Computed values

Formula, Space group, Case, Theory, Remark, Result, observed
CSi₂, P3m1, -, DFT-PBEsol, -, density 2.959 g/cm³; mean distance to the nearest neighbour 1.951 Å; lattice constant a 3.167 Å; lattice constant c 17.62 Å; mean distance from the C site to its 4 nearest neighbours 1.886 Å, -
intermetallic NbWAl₆, P4/mmm, at 8 GPa, PET-OMat-S (machine-learned potential), without LO-TO splitting, top optical phonon 401 cm⁻¹, -
Zr₂HfO₆ (zirconium hafnium oxide), P3̄m1, -, LAK, -, mean electron mass 1.00 electron masses, -
AlBNSb, R3m, -, PET-OMat-S (machine-learned potential), -, lowest optical phonon at the zone centre (negative if imaginary) 82.82 cm⁻¹, -
Ca₂TiSnO₆ (calcium titanium tin oxide), P4mm, -, revPBE, doubtful, hole mass (harmonic mean over directions) 1.604 m_e, -
K3SbAs2Cl2, Fmm2, at 3 GPa, DFT-PBEsol, -, volume 25.6 Å³ per atom, -
beta-niobium oxyphosphate, Pnma, -, rSCAN, doubtful: it includes the strain energy of another functional's geometry, energy of formation -2.77 eV per atom, -
CoZn₄O₅ (cobalt zinc oxide), P3m1, -, DFT (LDA), doubtful: it includes the strain energy of another functional's geometry, energy of formation -1.47 eV per atom, -
intermetallic Fe₃Ni₅Zn₂, P4/mmm, -, PET-OMat-S (machine-learned potential), -, elastic constant C44 110.2 GPa, -
FeCo₂NiB₂ (iron cobalt nickel boride), Cm, under biaxial strain of -1% in the (001) plane, DFT-PBE, -, lattice constant a 6.958 Å; lattice constant b 4.170 Å; lattice constant c 5.025 Å; density 8.034 g/cm³; mean distance to the nearest neighbour 2.111 Å; shortest distance from Ni to its first shell of neighbours 2.111 Å, -
Ni8Ge5Si3, Pm, -, SevenNet-0 (machine-learned potential), without LO-TO splitting, top optical phonon 334 cm⁻¹, -
Ru2GeSi, Pmc21, -, DFT-PBE, doubtful: it includes the strain energy of another functional's geometry, energy of formation -0.34 eV per atom, -
δ′-Ti2N, I41/amd, +0.75% biaxial strain in the (001) plane, PET-MAD-S 1.6 (machine-learned potential), -, "energy relative to the unstrained cell 1.726 meV/atom; mean in-plane stress, positive in tension 2.889 GPa", -
Ga₂B₂N₃P, P3m1, -, r²SCAN+D3(BJ), -, volume 11.7 Å³ per atom, -
SnHfSiO₆, P2, uniaxial [010] strain of +3%, HSE06@PBE, -, calculated smallest direct gap 5.305 eV, -
Co₃ZnSi₅ (cobalt zinc silicide), P3m1, "+3.6% biaxial strain in (0001), no Poisson relaxation", DFT-PBE, -, mean distance to the nearest neighbour 2.351 Å; shortest distance from Zn to its first shell of neighbours 2.453 Å; longest distance from Zn to its first shell of neighbours 2.858 Å, -
SnSi₅ (tin silicide), P3m1, -, GFN1-xTB (tight binding), -, volume 23.4 Å³ per atom, -
rutile niobium dioxide, -, -, DFT-PBE, -, volume 12.0 Å³ per atom, NbO2 (I41/a): volume = 11.72 Å³/atom (diffraction)
intermetallic TiMoRe₂, Fm3̄m, under biaxial strain of -3% in the (110) plane, PET-OMat-S (machine-learned potential), -, lowest optical phonon at the zone centre (negative if imaginary) 168.9 cm⁻¹, -
TaWS₄ (tantalum tungsten sulfide), P6̄m2, under biaxial strain of +3% in the (0001) plane, DFT (LDA), -, density of states within about 0.2 eV of the Fermi level 0.435 states/eV per atom, -
beta-Zr₂N₂S, -, shear strain of +0.75% between the [11̄00] and [112̄0] directions, DFT-r2SCAN, -, lowest optical phonon at the zone centre (negative if imaginary) 70.36 cm⁻¹; mean electronic relative permittivity 8.585; long-wavelength refractive index (mean over directions) 2.930, -
titanium monosilicide, Cmmm, "+1% biaxial strain in (010), no Poisson relaxation", DFT-PBE, -, lowest optical phonon at the zone centre (negative if imaginary) 112.3 cm⁻¹, -
ordered Sn₀.₅GeSi₁.₅N₄, Pm, under biaxial strain of +1.2% in the (010) plane, DFT-PBE, -, volume 12.4 Å³ per atom, -
AgOsCa2O6, Fm-3m, -, DFT-PBE, -, net moment 0.14 μB per atom, -